First-principles data

Crystal & Symmetry & Case & experimental value & Theory & Result \\
\hline
hexagonal diamond Si & P6$_{3}$/mmc, #194 & -1% biaxial strain in the (10-10) plane & unstrained Si (Fd-3m): smallest direct gap 3.4 eV (298 K, at Γ) & HSE06@PBE & calculated smallest direct gap 1.515 eV \\
BaSrHf2O6 (barium strontium hafnium oxide) & P4/mmm, #123 & (001)-plane biaxial strain: -1% & - & GGA-PBEsol & mean electron mass 0.48 electron masses \\
WS$_{3}$ & P6/mmm, #191 & - & - & GGA-PBEsol & volume 27.3 Å³ per atom \\
NbW2S5Se & - & sheet & - & GGA-PBE & density of states within about 0.2 eV of the Fermi level 0.382 states/eV per atom \\
rutile SnO2 & P42/mnm & at 4 GPa & SnO2 (P42/mnm) at ambient pressure: volume 11.91 Å³/atom (diffraction) & rigid-ion Morse (force field) & volume 11.8 Å³ per atom \\
ZrNiSi$_{2}$ & Pmn2$_{1}$, #31 & -1.6% biaxial strain in the (001) plane & - & LDA & calculated band gap 0.00 eV \\
CoNiCu & P3m1, #156 & -2% uniaxial strain along [1-100] & - & PET-OMat-S (machine-learned potential) & volume 11.0 Å³ per atom \\
BiInBr6 & - & sheet & - & HSE06 & calculated band gap 3.96 eV \\